First-principles data

We ran DFT-HSE06 on MgO2 (Pa-3) (-4.5% biaxial strain in the (001) plane) and found that its computed smallest direct gap is 6.798 eV, its energy relative to the unstrained cell is 39.73 meV/atom and its mean in-plane stress, positive in tension is -16.07 GPa. When MgO2 (Pa-3) is measured, the optical gap is 4.41 eV (nanostructure, UV-Vis absorption).

When Al₃PSb₂ (I4̄m2) is calculated with HSE12s, the computed smallest direct gap is 1.446 eV.

We ran SOGGA11-X on LiBa4B3N6 (Im-3m) and found that its computed smallest direct gap is 5.594 eV.

When BaSnN₂ (P4/nmm) is calculated with HISS, the computed smallest direct gap is 1.548 eV.

When InAl₃PAs₃ (Pmm2) (under an applied pressure of 8 GPa) is calculated with DFT-HSE06, the computed smallest direct gap is 1.918 eV.

When Cd₂SiO₄ (C2/m) is calculated with DFT-r2SCAN, the computed smallest direct gap is 1.486 eV.

We ran DFT (LDA) on Mg₃SSe₂ (Immm) (+2% isotropic strain within the (001) plane) and found that its computed smallest direct gap is 2.008 eV.

When HfSiC₂ (P3m1) (ε_[0001] = -0.5%, uniaxial) is calculated with MN12-SX, the computed smallest direct gap is 2.240 eV.

We ran r²SCAN+D4 on Au₂InGaSeTe₃ (P1) (under an applied pressure of 6 GPa) and found that its computed smallest direct gap is 0.725 eV.

We ran DFT-HSE06 on Sr₄TiSnO₈ (C2/m) and found that its computed smallest direct gap is 5.024 eV.

We ran DFT-HSE06 on B2NP (I-42d) (at 6 GPa) and found that its computed smallest direct gap is 3.433 eV.

When LiNa2BN2 (I4/mmm) is calculated with DD-r²SCANH, the computed smallest direct gap is 3.808 eV.